Computed values

Calculations on SrMg6In2 in P4/mmm with DFT-HSE06 yield an enthalpy of formation of -0.17 eV atom⁻¹.
Calculations on CsNa2BiBr6 in R3 (+1.2% biaxial strain parallel to (0001)) with DFT-PBEsol yield a total (electronic + ionic) dielectric constant of 8.6.
Calculations on FrYSe2 in R-3m with PET-MAD-S 1.6 (machine-learned potential) (remark: without LO-TO splitting) yield a highest Γ-point phonon frequency of 189 cm⁻¹.
Calculations on Mg2AuRh in Fm-3m (constrained to the Mg2AuAg lattice) with r²SCAN-L yield an electronic DOS in a window of about ±0.2 eV centered on the Fermi energy of 0.526 states/eV per atom and a Fermi-surface average of v_F of 5.957 10⁵ m/s.
Calculations on CsSiS3 in P-1 (uniaxially strained by -1.5% along [100]) with DFT-r2SCAN (remark: without LO-TO splitting) yield a highest Γ-point phonon frequency of 561 cm⁻¹.
With SevenNet-l3i5+D3(BJ) (machine-learned potential), we obtain for K2FeGeTe4 in I-42m an enthalpy of formation of -0.50 eV atom⁻¹.
Calculations on NaLiZrF6 in P312 with r²SCAN+D3(BJ) (remark: doubtful) yield a directional harmonic mean hole mass ⟨1/m_h*⟩⁻¹ of 6.684 m_e.
Calculations on Ba4CaBi2O2 in P4/mmm with MS1 yield a ΔE_mix vs. P4/mmm Ba5Bi2O2 and P4/mmm Ca5Bi2O2 of -12.84 meV/atom.
Calculations on CdAsS2Br in C2/m with DFT-r2SCAN (remark: doubtful) yield a mean electronic dielectric constant ε_∞ of 7.327 and a n_∞ (orientational average) of 2.707.
Calculations on Sr2CaO3 in P-3m1 with PET-OMAD-S (machine-learned potential) yield a volume of 15.7 A^3/atom.
Calculations on Si4CGe3 in P-4m2 with DFT-r2SCAN (remark: without LO-TO splitting) yield a highest Γ-point phonon frequency of 569 cm⁻¹.
With HSEsol, we obtain for CrFe4Co in F-43m a volume of 12.7 A^3/atom.
With DFT-r2SCAN, we obtain for Al5As3Sb2 in Imm2 (remark: without LO-TO splitting) a highest Γ-point phonon frequency of 357 cm⁻¹.
With DFT-PBEsol, we obtain for InAl4P3As2 in Imm2 a directional harmonic mean hole mass ⟨1/m_h*⟩⁻¹ of 0.287 m_e, a G_Hill of 40.26 GPa, a VRH-averaged elastic modulus E of 102.8 GPa, a Poisson's ratio from the Hill-averaged bulk and shear moduli of 0.277 and a Vickers hardness H_V from an empirical formula of 6.079 GPa.
With DFT-PBEsol, we obtain for AgAlO2 in P63/mmc a lowest optical phonon frequency at Γ (imaginary shown as negative) of 48.65 cm⁻¹, an orientation-averaged phonon thermal conductivity at room temperature of 41.58 W m-1 K-1, a κ_ph(300 K) perpendicular to the c axis of 45.35 W m-1 K-1, a phonon thermal conductivity along the c-axis at room temperature of 34.03 W m-1 K-1 and a Tr(κ_L)/3 at room temperature with zero isotopic mass variance of 42.12 W m-1 K-1.
Calculations on Mn4Zn3GaGe4 in Amm2 with DFT-PBEsol yield a volume of 14.2 A^3/atom.
Calculations on VMn3In2C2 in P3m1 with DFT-PBEsol yield an elastic stiffness coefficient c13 of 100.3 GPa, an elastic stiffness coefficient c33 of 260.5 GPa, an elastic stiffness coefficient c44 of 94.52 GPa, a max. atomic spin moment m_s of 2.062 Bohr magnetons, a Poisson's ratio from the Hill-averaged bulk and shear moduli of 0.253 and an aggregate compressional wave velocity V_P of 5.937 km/s.
Calculations on antifluorite Na2Se with HSE06@PBE yield a calculated E_gap of 2.96 eV.
Calculations on Rb2ZrCl2Br4 in C2/m (uniaxially strained by +2% along [010]) with DFT-PBEsol (remark: without LO-TO splitting) yield a highest Γ-point phonon frequency of 307 cm⁻¹.
Calculations on NaFeO3 in R-3 with DFT-r2SCAN yield an enthalpy of formation of -1.50 eV atom⁻¹.
With r²SCAN+D3(BJ), we obtain for Zn2GeSiAs4 in I-4 an enthalpy of formation of -0.24 eV atom⁻¹.
With HSE06+D3, we obtain for CO2 in R-3m (at 6 GPa) a calculated E_gap of 8.76 eV.
With DFT-r2SCAN, we obtain for LaZnSn2 in P4/nmm (remark: without LO-TO splitting) a highest Γ-point phonon frequency of 170 cm⁻¹.
Calculations on Sr2K2NiO2Se2 in I4/mmm with PET-OMat-S (machine-learned potential) yield a G_Hill of 25.64 GPa, a VRH-averaged elastic modulus E of 65.39 GPa, an elastic stiffness coefficient c11 of 83.32 GPa, an elastic stiffness coefficient c12 of 53.73 GPa, an elastic stiffness coefficient c13 of 18.74 GPa and an elastic stiffness coefficient c33 of 90.55 GPa.
With TM, we obtain for TiZrCGe in P-6m2 an electronic DOS in a window of about ±0.2 eV centered on the Fermi energy of 0.367 states/eV per atom.
With MACE-MPA-0 (machine-learned potential), we obtain for Ba2NbSnO6 in Fm-3m a G_Hill of 71.20 GPa, a VRH-averaged elastic modulus E of 166.2 GPa, a maximum phonon frequency at Γ (simulation cell) of 406.8 cm⁻¹, a Poisson's ratio from the Hill-averaged bulk and shear moduli of 0.167, an aggregate compressional wave velocity V_P of 5.232 km/s and an aggregate shear-wave velocity V_S of 3.308 km/s.
In the lab, GaSe (P63/mmc) shows a volume of 24.24 Å³/atom (diffraction). With PET-MAD-S 1.6 (machine-learned potential), we obtain for GaSe in Fm-3m a volume of 20.4 A^3/atom.
With HISS, we obtain for Al3Bi2SbO6 in C2/m a calculated E_gap of 0.00 eV.
With DFT-HSE06, we obtain for Rb2NaAsBr2Cl4 in I4/mmm an enthalpy of formation of -1.43 eV atom⁻¹.
Calculations on HfMoSi2C4 in P3m1 (+2% biaxial strain parallel to (0001)) with DFT-HSE06 yield a volume of 12.6 A^3/atom.
With MS0, we obtain for W3TiC2Si2 in P3m1 a volume of 12.7 A^3/atom.
Calculations on Mn2Fe4AlSn5 in Immm with DFT-r2SCAN yield an electronic DOS in a window of about ±0.4 eV centered on the Fermi energy of 0.506 states/eV per atom, a near-E_F spin polarization of -21.68 %, a maximum phonon frequency at Γ (simulation cell) of 317.0 cm⁻¹, a max. atomic spin moment m_s of 3.165 Bohr magnetons and a ΔE_mix vs. Cmmm MnFe2Sn3 and Cmmm MnFe2Al3 of 7.119 meV/atom.